Computed values

## chalcopyrite MgSiP2, -1% [110] uniaxial strain
SevenNet-0 (machine-learned potential) results
average volume per atom: 21 Å³/atom
measured: unstrained MgSiP2 (I-42d): volume = 20.65 Å³/atom (diffraction)

## cadmium molybdenum fluoride (CdMoF6) [R-3, no. 148]
GGA-PBEsol results
largest local magnetic moment (spin contribution): 1.231 μ_B

## strontium silver selenide (SrAg2Se2) [P-3m1, no. 164]
LDA results
Debye temperature Θ_D from the average sound velocity: 200.6 K

## HgZn5S4Te2 [R3, no. 146], applied [11-20]–[0001] shear of +4.5%
Stillinger-Weber (force field) results
ΔE vs. the undeformed cell: 4.171 meV per atom
tangential stress: 1.239 GPa